Computed values

At the DFT-r2SCAN level, wurtzite ZnTe (-1.6% isotropic strain within the (10-10) plane) shows a volume of 28.0 Å³/atom. Measurements on unstrained ZnTe (P63mc) find a volume of 27.59 Å³/atom (diffraction).
At the PET-MAD-S 1.6 (machine-learned potential) level, Mo3S4 (R-3) (at 6 GPa) shows a volume of 17.8 Å³/atom. In experiments on Mo3S4 (R-3) at ambient pressure, the volume is 18.99 Å³/atom (diffraction).
At the DFT-r2SCAN level, PtBa2O2F2 (I4/mmm) (-3.6% isotropic strain within the (110) plane) shows a volume of 16.7 Å³/atom.
At the PET-OMat-S+D3(BJ) (machine-learned potential) level, NpF3 (P6_3/m) shows a volume of 15.8 Å³/atom.
According to r2SCAN+D3(BJ), Ta2Hf2S5Se3 (P3m1) (at 6 GPa) has a volume of 19.5 Å³/atom.
At the DFT-PBEsol level, ZrSnSi6C4Ge4 (Amm2) shows a volume of 16.1 Å³/atom.
At the rev-vdW-DF2 level, Hf2ZrSe5Te (P3m1) shows a volume of 25.7 Å³/atom.
At the DFT-r2SCAN level, TaScO4 (I4_1/a) (at 20 GPa) shows a volume of 9.9 Å³/atom.
At the EAM (force field) level, NiW4 (I4/m) shows a volume of 15.2 Å³/atom.
According to PET-OMat-S (machine-learned potential), Li2NiFe (P4mm) has a volume of 13.3 Å³/atom.
According to DFT-PBEsol, CdAgCr4Se8 (F-43m) has a volume of 21.2 Å³/atom.
According to DFT-HSE06, Cu3Rh5 (Cmmm) has a volume of 13.1 Å³/atom.
At the SevenNet-0 (machine-learned potential) level, Sn2Cu2Ca (C2/m) shows a volume of 21.6 Å³/atom.
According to HSE06+D3(BJ), C12H12Br4CuN2 (P-1) has a volume of 12.1 Å³/atom. As measured, it has a volume of 12.62 Å³/atom (120 K, diffraction).
According to DFT-PBEsol, CuLaO3 (Pm-3m) (at 16 GPa) has a volume of 10.4 Å³/atom. In experiments on CuLaO3 (P4/mmm) at ambient pressure, the volume is 11.59 Å³/atom (diffraction).
At the DFT-PBEsol level, MgHfRh4Zn2 (I4mm) shows a volume of 14.3 Å³/atom.
At the MACE-MPA-0 (machine-learned potential) level, Al2TiLa3O9 (P-3m1) (+3% isotropic strain within the (11-20) plane) shows a volume of 11.9 Å³/atom.
At the DFT-r2SCAN level, CoGe2 (P42/mnm) (+1% biaxial strain in the (001) plane) shows a volume of 16.7 Å³/atom.
At the PET-OMAD-S (machine-learned potential) level, SnSr2P2 (Immm) shows a volume of 24.5 Å³/atom.
According to DFT-r2SCAN, Hf2GaC (R3m) (at 6 GPa) has a volume of 15.7 Å³/atom.
According to DFT-r2SCAN, stannite SnCdCu2Se4 (I-42m) has a volume of 24.6 Å³/atom. In the lab, SnCdCu2Se4 (I-42m) shows a volume of 24.26 Å³/atom (diffraction).
According to DFT-PBEsol, NiAg2GeSe4 (I-4) (antiferromagnetic order between adjacent (110) planes) has a volume of 22.9 Å³/atom.
According to BEEF-vdW, Mg2La3Sn (Cmmm) (+1.2% uniaxial strain along [010]) has a volume of 31.4 Å³/atom.
According to mBEEF, SnGeSe2 (R-3m) (remark: doubtful: the cell isn't fully relaxed) has a volume of 24.5 Å³/atom.
At the HSE06+D3 level, C10H6Te2 (P-1) (-2.4% isotropic strain within the (001) plane) shows a volume of 12.6 Å³/atom. Experimentally, unstrained C10H6Te2 (P-1) has a volume of 13.11 Å³/atom (298 K, diffraction).
At the r2SCAN+rVV10 level, Pt3FeY2Si4 (P-4m2) shows a volume of 16.4 Å³/atom.
According to DFT-r2SCAN, CoSc5 (C2/m) (+1% isotropic strain within the (001) plane) has a volume of 21.9 Å³/atom.
At the GFN1-xTB (tight binding) level, CuAg9 (P4/m) (+1.5% isotropic strain within the (100) plane) shows a volume of 18.6 Å³/atom.
At the DFT (LDA) level, AlCoFe (P3m1) shows a volume of 10.8 Å³/atom.
At the DFT-PBEsol level, Au2CuSn4 (R-3m) shows a volume of 22.3 Å³/atom.
At the DFT-PBEsol level, post-perovskite MgGeO3 (Cmcm) (+2% isotropic strain within the (100) plane) shows a volume of 9.5 Å³/atom. In the lab, unstrained MgGeO3 (C2/c) shows a volume of 10.88 Å³/atom (293 K, diffraction).
At the MACE-MPA-0 (machine-learned potential) level, Ni3W (P4/mmm) shows a volume of 12.2 Å³/atom.